Calculated properties

Compound, Space group, Case, Theory, Remark, Cell volume per atom [Å³ per atom], expt.
W2SSe3, Cm, -, GFN1-xTB (tight binding), -, 18.3, -
Ga3Ag3Y3SrBa2, Imm2, -, HSE12, -, 27.8, -
Au2C3S3, P-1, -, DFT (PBEsol), -, 17.3, -
Pt2Co3Si5, P4/mmm, -, r2SCAN+rVV10, -, 11.9, -
VNbMo2Se8, Pmm2, -, rVV10, -, 21.5, -
GaCo2Mn4Si, P-4m2, -, PET-OMat-S (machine-learned potential), -, 11.5, -
Ga2CaGeO6, R-3, -, MACE-MPA-0 (machine-learned potential), -, 12.5, -
AlYB2O6, R-3, -, SevenNet-0 (machine-learned potential), -, 10.0, -
Hf4TeSe3, P1, -, PET-MAD-S 1.6 (machine-learned potential), -, 20.4, -
CuGaSnSe4, I-4, -, MACE-MPA-0 (machine-learned potential), -, 25.9, -
PtPd7Zr4Mg4, Cm, -, SevenNet-0 (machine-learned potential), -, 18.4, -
Sn5Ba3, Cmcm, -, PBEsol+D3, -, 33.1, volume = 34.51 Å³/atom (diffraction)
gamma-GaSe, R3m, +2.4% uniaxial strain along [1-100], rev-vdW-DF2, -, 25.2, unstrained GaSe (P63/mmc): volume = 24.24 Å³/atom (diffraction)
Ti2HfN, Cmmm, -, DFT (r2SCAN), -, 14.8, -
NiAs-type AlAs, P63/mmc, +2% biaxial strain in the (0001) plane, DFT (r2SCAN), -, 18.6, unstrained AlAs (F-43m): volume = 22.67 Å³/atom (diffraction)
alpha-CO, P213, -3.6% uniaxial strain along [001], rev-vdW-DF2, doubtful: two programs disagree under rev-vdW-DF2, 20.9, -